Simulation summary

Q: What does DFT-LDA give for Ag$_{2}$Cu$_{4}$AsPS$_{8}$ (space group Pm, #6)?
A: The hole effective mass (harmonic mean over directions) is 0.630 m0.

Task: estimate the DFT (PBEsol) result for WSi$_{2}$ (space group P6$_{4}$22, #181) (in the MnSi$_{2}$ lattice) (remark: without LO-TO splitting).
Answer: highest phonon wavenumber at q = 0 (without LO–TO splitting) 521 cm^-1
In experiments on WSi2 (I4/mmm), the highest zone-centre phonon is 450 cm⁻¹ (film, Raman scattering).

Task: estimate the MS2 result for Ag$_{7}$Pt (space group Fm$\bar{3}$m, #225) (in the Rh$_{7}$Pt lattice).
Answer: N(E) within ~0.2 eV of E$_{F}$ 0.226 states/eV per atom

Q: What does r2SCAN+SOC give for KLi$_{3}$AgNBr$_{2}$ (space group R3m, #160) (remark: doubtful: it includes the strain energy of another functional's geometry)?
A: The formation energy referenced to the R$\bar{3}$m phases of KLi$_{4}$NBr$_{2}$ and KAg$_{4}$NBr$_{2}$ is -37.9 meV per atom.